Calculated properties

AmOCl (americium oxychloride) (P4/nmm), +0.75% uniaxial strain along [110]
functional: AM05+U
magnetic moment per atom: 2.0 μB/atom

KrF3 (P21/c), at 0.5 GPa
functional: r2SCAN+D3(BJ)
lowest zone-centre optic mode frequency (negative when imaginary): 36.42 1/cm

Al3AuO6 (P-1), at 4 GPa
functional: HSE06
lattice parameter a: 2.943 Å
unit cell dimension b: 5.013 Å
unit-cell parameter c: 6.867 Å
crystallographic density Dx: 6.329 g/cm^3
average nearest-neighbor distance: 1.819 Å
shortest Au–neighbor distance in the first coordination shell: 1.950 Å

Rh4AuMg3 (I41/amd)
functional: PBEsol
volume: 15 Å³ per atom

USSe (Pnma), +1.5% uniaxial strain along [100]
functional: PBEsol
lattice parameter a: 7.280 Å
unit cell dimension b: 3.976 Å
unit-cell parameter c: 8.505 Å
crystallographic density Dx: 9.418 g/cm^3
average nearest-neighbor distance: 2.783 Å
shortest Se–neighbor distance in the first coordination shell: 2.985 Å

MgGeTeO6 (P312)
functional: PBEsol
remark: doubtful
orientationally averaged effective hole mass (harmonic average): 2.934 m_e

Sc5Fe4Cu (P4/mmm)
functional: PBEsol
magnetic moment per atom: 0.2 μB/atom

Mg2Sc2O5 (P63/mmc), -4.5% uniaxial strain along [1-100], other dimensions held
functional: HSE06
average nearest-neighbor distance: 1.962 Å
shortest Sc–neighbor distance in the first coordination shell: 1.894 Å
longest Sc–X distance (X = first-shell neighbor): 2.167 Å

Rb2K2MgBi2 (R-3m), on the lattice of Rb2K2CdBi2
functional: r2SCAN
average nearest-neighbor distance: 3.265 Å
mean Mg-site bond distance (CN = 2): 2.712 Å

Ti7W5 (Cmmm), +3% biaxial strain in the (001) plane
functional: PBEsol
volume: 16 Å³ per atom

ScAl2GaN4 (Cmmm)
functional: SevenNet-l3i5 (machine-learned potential)
remark: without LO-TO splitting
highest optical phonon frequency at Γ: 746 1/cm

Ru2CoPt4Cu (P4/mmm)
functional: PBEsol
volume: 14 Å³ per atom

Zr4SnC2Sb (P-6m2), at 3 GPa
functional: r2SCAN
lattice parameter a: 3.391 Å
unit-cell parameter c: 14.22 Å
crystallographic density Dx: 7.378 g/cm^3
average nearest-neighbor distance: 2.494 Å
shortest C–neighbor distance in the first coordination shell: 2.312 Å
longest C–X distance (X = first-shell neighbor): 2.316 Å

RuNi3Co2 (P3m1)
functional: LDA
remark: doubtful: it includes the strain energy of another functional's geometry
ΔHf: 0.1 eV atom⁻¹

Mg2Ta2O7 (C2/m), -0.5% uniaxial strain along [100]
functional: HSE06
calculated bandgap energy: 5.4 eV

C2H5O3Re (P21/c), at 4.5 GPa
functional: rVV10
remark: doubtful: two programs disagree under rVV10
orientationally averaged effective hole mass (harmonic average): 4.306 m_e

H4GeNBr3 (R3)
functional: HSE06+D3
onset energy of strong light absorption (abs. coeff. 10/μm): 3.552 eV
power reflection coefficient at 589 nm: 11.19 %
refractive index at 589 nm: 2.005
optical constant k at λ = 589 nm: 0.000
refractive index at 193 nm: 1.909
optical constant k at λ = 193 nm: 0.624

BaNbSb2O8 (P-3m1)
functional: r2SCAN
electronic density of states near the Fermi level (within about 0.4 eV): 0.193 states/eV per atom

MgHgS2 (Cm), -2% biaxial strain in the (001) plane
functional: LDA
volume: 23 Å³ per atom

BeGePSb (Cc)
functional: r2SCAN
calculated bandgap energy: 0.4 eV

MgCdSc3Ag (I4/mmm), -2% biaxial strain in the (110) plane
functional: r2SCAN
strain perpendicular to the (110) plane: 2.448 %

FeCo2PtN (P4/mmm)
functional: PBEsol
volume: 11 Å³ per atom

Pb4SSe3 (P4/mmm)
functional: HSEsol
calculated bandgap energy: 0.6 eV

TaCoGe2 (P4/nmm)
functional: HSE06
lowest zone-centre optic mode frequency (negative when imaginary): 84.88 1/cm

ScFe5 (P6/mmm)
functional: MACE-MPA-0 (machine-learned potential)
Hill shear modulus: 79.57 GPa
Young's modulus E in the Hill approximation: 196.7 GPa
elastic stiffness constant C11: 220.1 GPa
elastic stiffness constant C12: 67.71 GPa
elastic stiffness constant C13: 72.41 GPa
elastic stiffness constant C33: 255.1 GPa

pyrochlore calcium pyrotantalate, +2% biaxial strain in the (001) plane
functional: DD-RSH-CAM
calculated smallest direct gap: 4.463 eV

UAu2 (Cmmm), +3% biaxial strain in the (001) plane, other dimensions held
functional: HSE06
remark: doubtful: the cells may be in different spin or electronic states, so their differences needn't come from the stated change
largest atomic spin magnetic moment: 2.671 μB
strain energy: 27.76 meV/atom
experiment: unstrained UAu2 (P6/mmm): ordered moment = 1 μB (for U, 2 K, magnetometry and neutron diffraction)

PtPdCo3 (Imm2)
functional: MACE-MPA-0 (machine-learned potential)
volume: 13 Å³ per atom

MoTiSSe3 (Pm), on the lattice of HfTiSSe3
functional: TM
magnetic moment per atom: 0.3 μB/atom

EuNiSnGe2 (I4mm)
functional: SevenNet-l3i5 (machine-learned potential)
Hill shear modulus: 18.50 GPa
Young's modulus E in the Hill approximation: 51.27 GPa
elastic stiffness constant C11: 107.0 GPa
elastic stiffness constant C12: 58.51 GPa
elastic stiffness constant C13: 60.31 GPa
elastic stiffness constant C33: 100.7 GPa

Ag5Cu3 (Amm2)
functional: r2SCAN-L
electronic density of states near the Fermi level (within about 0.2 eV): 0.267 states/eV per atom

MgCdZn2O4 (R3m)
functional: r2SCAN
ΔHf: -1.8 eV atom⁻¹